{"formula": "AgBiZnF6", "sg": "P-31c", "xc": "HSE06", "computed Eg^dir [eV]": 4.62, "computed electronic band gap Eg with SOC included [eV]": 4.10, "computed spin-orbit-corrected direct band-gap energy [eV]": 4.12}
{"formula": "YbMg2RuH8", "sg": "P-3m1", "xc": "HSE06", "computed Eg^dir [eV]": 2.19, "computed electronic band gap Eg with SOC included [eV]": 1.45, "computed spin-orbit-corrected direct band-gap energy [eV]": 1.58}
{"formula": "SrScF5", "sg": "Immm", "xc": "HSE06", "computed Eg^dir [eV]": 9.01, "computed electronic band gap Eg with SOC included [eV]": 9.00}
{"formula": "C4H5AgN2", "sg": "P21/c", "xc": "HSE06", "computed Eg^dir [eV]": 4.62, "computed electronic band gap Eg with SOC included [eV]": 4.56}
{"formula": "CsRbLi4Sb2", "sg": "Pmm2", "xc": "HSE06", "computed Eg^dir [eV]": 1.37, "computed electronic band gap Eg with SOC included [eV]": 1.31, "computed spin-orbit-corrected direct band-gap energy [eV]": 1.31}
{"formula": "ZrO2", "sg": "Pnma", "experiment": "ZrO2 (monoclinic, P21/c): smallest direct gap = 5.3 eV (electron energy loss spectroscopy)", "xc": "r²SCAN", "computed Eg^dir [eV]": 4.71}
{"formula": "LiSmW2O8", "sg": "P-1", "xc": "r²SCAN", "remark": "4f levels left out", "computed Eg^dir [eV]": 4.02, "computed electronic band gap Eg with SOC included [eV]": 3.85, "computed spin-orbit-corrected direct band-gap energy [eV]": 3.96}
{"formula": "Rb4BiF", "sg": "Cmcm", "xc": "r²SCAN+rVV10", "computed Eg^dir [eV]": 0.54, "computed electronic band gap Eg with SOC included [eV]": 0.23}
{"formula": "Os2NBr8", "sg": "C2/m", "xc": "r²SCAN+rVV10", "computed Eg^dir [eV]": 0.31, "computed electronic band gap Eg with SOC included [eV]": 0.16}
{"formula": "LaCu3Te3", "sg": "R-3", "xc": "HSE06", "computed Eg^dir [eV]": 1.74, "computed electronic band gap Eg with SOC included [eV]": 0.93, "computed spin-orbit-corrected direct band-gap energy [eV]": 1.50}
{"formula": "Ba2Cd2O2TeSe", "sg": "P3m1", "xc": "r²SCAN+rVV10", "computed Eg^dir [eV]": 1.32, "computed electronic band gap Eg with SOC included [eV]": 1.06}
{"formula": "Rb2HfBr5F", "sg": "I4mm", "xc": "HSE06", "computed Eg^dir [eV]": 4.24, "computed electronic band gap Eg with SOC included [eV]": 4.10, "computed spin-orbit-corrected direct band-gap energy [eV]": 4.10}
{"formula": "KNaAgPS4", "sg": "I-4", "xc": "HSE06", "computed Eg^dir [eV]": 3.24, "computed electronic band gap Eg with SOC included [eV]": 3.20}
{"formula": "marcasite-type RuSb2", "sg": "Pnnm", "experiment": "smallest direct gap = 0.79 eV (orthorhombic marcasite-type, single crystal, along c, infrared reflectivity), band gap = 0.29 eV (marcasite, single crystal, electrical resistivity)", "xc": "HSE06", "computed Eg^dir [eV]": 0.90, "computed electronic band gap Eg with SOC included [eV]": 0.52, "computed spin-orbit-corrected direct band-gap energy [eV]": 0.91}
{"formula": "Fe3O2(PO4)2", "sg": "P21/c", "xc": "HSE06", "computed Eg^dir [eV]": 2.11}
{"formula": "Sr2ErPaS6", "sg": "P21/c", "xc": "HSE06", "remark": "4f levels left out", "computed Eg^dir [eV]": 3.20, "computed electronic band gap Eg with SOC included [eV]": 2.96, "computed spin-orbit-corrected direct band-gap energy [eV]": 2.96}
{"formula": "potassium yttrium carbonate", "sg": "C2/c", "xc": "HSE06", "computed Eg^dir [eV]": 6.19, "computed electronic band gap Eg with SOC included [eV]": 6.19}
{"formula": "K2LaPmTe4", "sg": "P2/m", "xc": "r²SCAN+rVV10", "remark": "4f levels left out", "computed Eg^dir [eV]": 1.71, "computed electronic band gap Eg with SOC included [eV]": 1.43, "computed spin-orbit-corrected direct band-gap energy [eV]": 1.43}
{"formula": "RhIBr2", "sg": "C2/m", "xc": "HSE06", "computed Eg^dir [eV]": 2.17, "computed electronic band gap Eg with SOC included [eV]": 2.06, "computed spin-orbit-corrected direct band-gap energy [eV]": 2.14}
{"formula": "UB2O6", "sg": "C2/c", "xc": "HSE06", "computed Eg^dir [eV]": 4.77, "computed electronic band gap Eg with SOC included [eV]": 4.41, "computed spin-orbit-corrected direct band-gap energy [eV]": 4.42}
{"formula": "Tl2MgGeSe4", "sg": "I-42m", "xc": "HSE06", "computed Eg^dir [eV]": 1.03, "computed electronic band gap Eg with SOC included [eV]": 0.82, "computed spin-orbit-corrected direct band-gap energy [eV]": 0.82}
{"formula": "C10H14N4O4S", "sg": "Fdd2", "xc": "HSE06", "computed Eg^dir [eV]": 4.08, "computed electronic band gap Eg with SOC included [eV]": 4.08}
{"formula": "La3YFe4O12", "sg": "Pm", "xc": "HSE06", "computed Eg^dir [eV]": 3.64}
{"formula": "Zn3Mn2Ta4O16", "sg": "P1", "xc": "HSE06", "computed Eg^dir [eV]": 3.22, "computed electronic band gap Eg with SOC included [eV]": 3.15}